[r2SCAN] zinc-blende GaAs [F-43m], -1.2% uniaxial strain along [110]: strain energy per atom = 1.237 meV/atom, σ (uniaxial, tension positive) = -1.475 GPa
[PBE+D4] Ga2AlPAs2 [No. 119]: volume per atom = 22 Å3/atom
[PBE] ordered RbI0.25Cl0.75 [No. 221]: enthalpy of formation = -1.9 eV/atom
[PBEsol] NaCl-type magnesium selenide, at 3 GPa: volume per atom = 19 Å3/atom
[PBEsol on HSE06 bands + spin-orbit coupling] ordered Mg0.5Zn0.5S0.5Se0.5 [No. 25], +1.6% (010) biaxial strain: directionally averaged electron mobility at 300 K = 328.4 cm2/V·s, mean μe in the strained plane at 300 K = 344.5 cm2/V·s, 300 K electron mobility, perpendicular to the plane of strain = 296.3 cm2/V·s, Tr(μh)/3 at T = 300 K = 36.99 cm2/V·s, 300 K average hole mobility in the plane of the applied strain = 18.35 cm2/V·s, μh (300 K, perpendicular to the strained plane) = 74.27 cm2/V·s
[PET-OMAD-S (machine-learned potential)] InScN2 [R3m]: softest optical mode frequency at q = 0 (negative if unstable) = 102.2 cm^-1
[PBE] rock-salt titanium carbide: volume per atom = 10 Å3/atom; vs observed: volume = 10.13 Å³/atom (diffraction)
[PBEsol] GaBP2 [No. 156]: volume per atom = 16 Å3/atom
[PBE0@PBE] rock-salt CaS [Fm-3m], +2% uniaxial strain along [001], other dimensions held: calculated energy gap = 4.2 eV; vs observed: unstrained CaS (NaCl structure, Fm-3m): band gap = 4.43 eV (2 K, indirect, X-Gamma)
[WC] Ta2NbCN2 [No. 187]: density of states N(E) averaged over approximately EF ± 0.2 eV = 0.402 states/eV per atom
[LDA] t-zirconia, +3% (001) biaxial strain: calculated energy gap = 3.3 eV; vs observed: unstrained ZrO2 (tetragonal, P42/nmc): band gap = 5.8 eV
[MACE-MPA-0 (machine-learned potential)] insoluble anhydrite (calcium sulfate): volume per atom = 13 Å3/atom; vs observed: volume = 12.72 Å³/atom (diffraction)